Computed values

PBEsol predicts that Sc3Al2N5 (Immm) (+3% shear strain between [100] and [001]) has a calculated minimum direct band gap of 1.019 eV.
PW91 predicts that Ge3SiO8 (P2/m) ((010) plane strained biaxially by +2.4%) has a calculated minimum direct band gap of 1.646 eV.
rev-vdW-DF2 predicts that Mo2SeTe3 (P3m1) has a calculated minimum direct band gap of 0.844 eV.
LDA gives TiGeSiO6 (P2) ((001) plane strained biaxially by -3%) a calculated minimum direct band gap of 4.276 eV.
PBE predicts that KLaHf2O6 (Amm2) (at a pressure of 2 GPa) has a calculated minimum direct band gap of 3.842 eV.
PBEsol gives GeSi2O6 (C222) a calculated minimum direct band gap of 4.410 eV.
LDA gives a two-dimensional crystal of BiSbS3 (+1.5% in-plane uniaxial strain perpendicular to the shortest lattice vector, other dimensions fixed) a calculated minimum direct band gap of 1.134 eV.
PBEsol predicts that GeSc2S2Te2 (I-4m2) (remark: doubtful: the gap is so narrow that the bands may be crossed or inverted) has a calculated minimum direct band gap of 0.447 eV.
PBE gives Ga3V3N8 (P-6) (remark: doubtful: the gap is so narrow that the bands may be crossed or inverted) a calculated minimum direct band gap of 0.624 eV.
HSEsol gives TiGeSi2N4O2 (P1) (+1% [010] uniaxial strain) a calculated minimum direct band gap of 4.110 eV.
Experiment gives unstrained SrTiO3 (cubic perovskite, Pm-3m) a smallest direct gap of 3.77 eV (single crystal, 300 K, spectroscopic ellipsometry). HSE06 gives cubic STO (Pm-3m) (at the lattice parameters of BaTiO3) a calculated minimum direct band gap of 3.409 eV.
r²SCAN+rVV10 gives brannerite-type CdV2O6 (C2/m) (+3% biaxial strain in the (010) plane, other dimensions held) a calculated minimum direct band gap of 2.661 eV.
r²SCAN predicts that 3C-germanium carbide (under uniaxial strain of +3.6% in the [111] direction, other dimensions fixed) has a calculated minimum direct band gap of 3.170 eV.
LDA gives Sn2SSe3 (P-3m1) a calculated minimum direct band gap of 0.719 eV.
In experiments on unstrained PbHfO3 (perovskite, Pbam), the band gap is 3.4 eV (optical measurement). PBE gives PbHfO3 (P4mm) (+1.6% uniaxial strain along [001], other dimensions held) a calculated minimum direct band gap of 2.779 eV.
Experimentally, Bi2O3 (β, tetragonal, P-421c) has a band gap of 2.58 eV. LDA gives bismuth(III) oxide (Fd-3m) a calculated minimum direct band gap of 2.563 eV.
r²SCAN+D3(BJ) gives AlB7N8 (Pmm2) (at a pressure of 2 GPa) a calculated minimum direct band gap of 3.091 eV.
HSE06 predicts that Pb3S2Se (P2/m) has a calculated minimum direct band gap of 0.653 eV.
HSE06@PBE gives MgZnSnO4 (Imma) ((001) plane strained biaxially by +2.4%) a calculated minimum direct band gap of 2.675 eV.
HSE06@PBE predicts that orthorhombic barium chloride (Pnma) ((100) plane strained biaxially by +1.5%) has a calculated minimum direct band gap of 6.415 eV.
GW (G₀W₀@PBE) predicts that BaMgGe (F-43m) has a calculated minimum direct band gap of 0.930 eV.
GW (G₀W₀@PBEsol) gives LiScBi2O7 (C2) a calculated minimum direct band gap of 1.570 eV.
PBEsol predicts that SnSi4Ge5 (Cm) (-1.5% uniaxial strain along [010]) has a calculated minimum direct band gap of 0.442 eV.
WC gives Al2SeS (Pmn21) a calculated minimum direct band gap of 1.684 eV.
HSE06@PBE gives a two-dimensional crystal of platinum diselenide (uniaxial ΔL/L_0 = +4% along the in-plane direction orthogonal to a shortest lattice vector) a calculated minimum direct band gap of 1.877 eV.
PBEsol+D3(BJ) predicts that selenium dioxide (Pmc21) (+2% biaxial strain in (001), no Poisson relaxation) has a calculated minimum direct band gap of 3.344 eV.
LDA gives tetragonal PbTiO3 (P4mm) a calculated minimum direct band gap of 2.186 eV.
As measured, unstrained InN (P63mc) has a band gap of 0.7 eV (300 K, direct). PBE0 predicts that wurtzite InN (P63mc) (-0.75% biaxial strain in the (0001) plane) has a calculated minimum direct band gap of 1.424 eV.
GW (G₀W₀@PBE) predicts that antifluorite rubidium monoxide has a calculated minimum direct band gap of 3.400 eV.
GW (G₀W₀@PBEsol) gives 2H delafossite silver aluminate a calculated minimum direct band gap of 3.718 eV.
Experiment gives unstrained LiNbO3 (R3c) a smallest direct gap of 4.12 eV (optical absorption). PBEsol predicts that paraelectric lithium niobate (+3% [1-100] uniaxial strain) has a calculated minimum direct band gap of 2.550 eV.
Measurements on Si (Fd-3m) find a smallest direct gap of 3.4 eV (300 K). PBE predicts that diamond cubic Si (Fd-3m) has a calculated minimum direct band gap of 2.562 eV.